| compound | space group | case | experiment | functional | remark | result |
|---|---|---|---|---|---|---|
| Ni2Cd3 | P-3m1 | - | - | HSE06 | - | bulk modulus 87 GPa |
| Hf2ZnGa5 | Cmmm | - | - | LDA | - | formation energy -0.37 eV/atom |
| B3 beryllium monosulfide | - | -1.5% biaxial strain in the (001) plane | unstrained BeS (F-43m): band gap = 5.5 eV | DD-r²SCANH | - | calculated band gap 4.51 eV |
| Ta2NbPd | P4/mmm | - | - | vdW-DF-cx | - | volume 16.8 Å³/atom |
| cubic SnPtMgLi | F-43m | - | - | LDA | - | formation energy -0.71 eV/atom |
| tetragonal Zn4CaO5 | I4/mmm | - | - | PBEsol | - | formation energy -1.65 eV/atom |
| LuHOSe | P21/m | - | - | PBEsol | - | static dielectric constant 13.9 |
| tetragonal Ni2KSe2 | I4/mmm | - | band gap = 0 eV (a metal, no gap) | HSE06 | doubtful: it relaxed to a cell whose proportions differ from the given one's by over 8% | calculated band gap 0.00 eV |